[DFT-r2SCAN] Sc9Sb5O5 (space group P4/n, tetragonal), (100) slab: r²SCAN adsorption energy E_ads of molecularly adsorbed H2 = -0.24 eV
[DFT (LDA)] TaPdPt2 (space group Pmmn, orthorhombic): magnetization M = 0.00 μB/atom
[r2SCAN+rVV10] Ti3NbC4 (space group Cmmm, orthorhombic): surface energy γ of the lowest-energy face in its most stable termination = 1.84 J m⁻², work function of the most stable termination of the lowest-energy surface = 3.90 eV
[DFT-r2SCAN] ZrCo4Ga3 (space group P4/mmm, tetragonal): rigidity modulus = 89 GPa, Young's modulus = 226 GPa
[HSEsol] Be8Si8Sb15As (space group C2, monoclinic): ΔE_f = 0.00 eV atom⁻¹
[DFT-r2SCAN] MnZr27Te26 (space group P-6m2): magnetization M = 0.00 μB/atom
[the study of adsorption in HSE06 (starting from r2SCAN's structures)] Y2AuGe (space group Amm2, orthorhombic), (010) slab: hybrid-DFT (HSE06) adsorption energy for *O = -3.087 eV
[DFT-HSE06] wolframite-type scandium niobate: theoretical E_gap = 5.14 eV [lab value: band gap = 4.8 eV (monoclinic wolframite-type, powder, UV-vis diffuse reflectance)]